Simulation summary

r2SCAN predicts that trigonal PtRb2Si2 [P-3m1, trigonal] has a lattice constant a of 5.958 Å, a lattice constant c of 6.618 Å, a density of 3.447 g/cm³ and a mean distance to the nearest neighbour of 2.706 Å.
r2SCAN+D3(BJ) gives orthorhombic AgNO2 [Imm2, orthorhombic] (uniaxially strained by +2.4% along [100]) a lattice constant a of 3.279 Å, a lattice constant b of 6.285 Å, a lattice constant c of 5.122 Å, a density of 4.842 g/cm³, a mean distance to the nearest neighbour of 1.503 Å and a mean transverse strain of -0.559 %. When AgNO2 (Imm2) is measured, a = 3.528, b = 6.172, c = 5.181 Å (diffraction, on the paper's own axes). When unstrained AgNO2 (Imm2) is measured, the density is 4453 kg/m³ (298 K).